At the r2SCAN level, tungsten trioxide (#113) (+2.4% biaxial strain in (001), no Poisson relaxation) (remark: doubtful) shows a me* of 0.48 m_e. In the lab, unstrained WO3 (P21/c) shows an electron mass of 0.9 m_e (298 K, approximate value).
At the PET-OMat-S (machine-learned potential) level, Sr2CuS3 (#174) (remark: without LO-TO splitting) shows a highest phonon wavenumber at q = 0 (without LO–TO splitting) of 326 1/cm.
According to PBEsol, silica (#180) (uniaxially strained by -4.5% along [1-100]) has a me* of 0.52 m_e. Experiment gives SiO2 (amorphous) an electron mass of 0.5 m_e (film, tunnelling effective mass, thermally grown thin oxide, Fowler-Nordheim tunnelling).
At the r2SCAN level, NaAlH4 (I41/a) shows a theoretical energy band gap of 5.22 eV.
At the GFN1-xTB (tight binding) level, CoNiSi4 (#166) shows a volume per atom of 14.2 Å³/atom.
According to PBE, ordered Ga0.5Al0.5N (#31) has a transverse wave speed cT in a polycrystalline solid of 4.917 km s⁻¹ and a θD^el of 726.2 K.
At the PET-OMAD-S (machine-learned potential) level, RbZn4As3 (#123) shows a volume per atom of 21.7 Å³/atom. As measured, it has a volume of 22.52 Å³/atom (200 K, diffraction).
At the PBEsol level, ScGa2AlN4 (#6) shows a me* of 0.25 m_e.
According to PW91, HfGe2 (Cmcm) has a theoretical energy band gap of 0.00 eV. Measurements on HfGe2 (Cmcm) find a band gap of 0 eV (a metal, no gap).
At the PBE+U level, EuAsP9 (Cmc21) shows a volume per atom of 22.4 Å³/atom.
According to r2SCAN, Hf2Cr3CN4 (#166) (at the lattice parameters of Hf2Ti3CN4) has a mean nearest-neighbour distance of 2.182 Å and an avg. NN distance at the Cr site (6 neighbors) of 2.156 Å.
According to PET-OMat-S (machine-learned potential), Pb2HfRuO6 (#123) (pressure: 5 GPa) has a volume per atom of 13.1 Å³/atom.
At the PET-OMat-S (machine-learned potential) level, an ultrathin sheet of gallium selenide (isotropic in-plane strain of +2%) shows a total energy per atom referenced to zero strain of 6.368 meV atom⁻¹ and an average in-plane stress (tensile positive) of 1.536 N/m.
According to PBEsol, W2CoB2 (#71) (uniaxially strained by +1% along [100]) has a volume per atom of 10.1 Å³/atom. When unstrained W2CoB2 (Immm) is measured, the volume is 10.26 Å³/atom (diffraction).
At the rSCAN level, TaSbSe5 (I4mm) shows a density of states within about 0.2 eV of the Fermi energy of 0.424 states/eV per atom.
According to PBEsol, L1₁-ordered PtCu has a density ρ of 15.94 g/cc, a mean nearest-neighbour distance of 2.636 Å, a unit-cell parameter a of 2.707 Å, a cell parameter along the c axis of 12.74 Å and a shortest distance between platinum and a neighbouring atom of 2.636 Å. Experimentally, it has a = 2.7, c = 12.9 Å (L1_1 (rhombohedral, ordered)). Experimentally, PtCu (hongshiite, R-3m) has a density of 15.75 g/cm³.
According to PBE, rhombohedral antimony (-1.5% biaxial strain in (0001), no Poisson relaxation) (remark: doubtful) has a density of states within about 0.2 eV of the Fermi energy of 0.093 states/eV per atom.
At the PBEsol level, Nb2TiVO8 (Cmm2) shows a volume per atom of 10.9 Å³/atom.
According to PBEsol, Ga3Sc2AlPN5 (#143) ((11-20) biaxial strain, ε = +1.5%) has a directional harmonic mean hole mass ⟨1/mh*⟩⁻¹ of 0.504 m_e, a total energy per atom referenced to zero strain of 4.658 meV atom⁻¹ and a mean in-plane stress (negative in compression) of 3.831 GPa.
According to LDA, Sr2HfTiO6 (C2/m) has a volume per atom of 12.3 Å³/atom.
According to PBE, Pb2Zr2P3Cl3 (#187) (remark: doubtful) has a density of states within about 0.2 eV of the Fermi energy of 0.502 states/eV per atom.
At the LDA level, ordered In0.5Al0.5Sb (#156) shows a me* of 0.05 m_e.
At the PBE level, 2H-silver (uniaxially strained by -1% along [0001]) shows a lowest ω_opt(Γ) (< 0 if imaginary) of 69.29 1/cm.
At the PBEsol level, Al5InN6 (#157) shows an E_form of -1.21 eV/atom.